DFT results

[HSE06] PtCs4CN2 (C2/m, No. 12): calculated least direct gap = 2.57 eV
[r2SCAN+U] Ca2FeGaO5 (Ima2): calculated least direct gap = 2.35 eV
[HSE06] aluminum tin selenide Al2SnSe4 (Cccm, No. 66): calculated least direct gap = 2.34 eV
[HSE06] gallium oxychloride (Pmmn, No. 59): calculated least direct gap = 5.55 eV
[HSE06] potassium magnesium aluminum fluoride KMgAlF6 (Imma, No. 74): calculated least direct gap = 8.94 eV
[HSE06] epsilon-gallium(II) selenide: calculated least direct gap = 1.85 eV; vs experiment: smallest direct gap 2.03 eV (ε, single crystal, optical absorption)
[r2SCANh] PbTl2GeSe4 (I-42m, No. 121): calculated least direct gap = 1.72 eV, density = 7.10 g/cm³
[HSE06] scandium hafnium titanium nitride ScHfTi2N5 (Cm, No. 8): calculated least direct gap = 1.95 eV
[HSEsol] CuRb2SbBr6 (Fm-3m, No. 225): calculated least direct gap = 2.38 eV, density = 4.45 g/cm³
[r2SCAN+rVV10] magnesium tin oxide MgSn2O5 (Cm, No. 8): calculated least direct gap = 2.82 eV
[HSE06] OsSi4As3P (P1, No. 1): calculated least direct gap = 2.43 eV
[PBE] Gd4O4Se3 (Amm2, No. 38): calculated least direct gap = 1.14 eV; vs experiment: Gd4O4Se3 (C2/m): band gap 1.46 eV (powder, diffuse reflectance)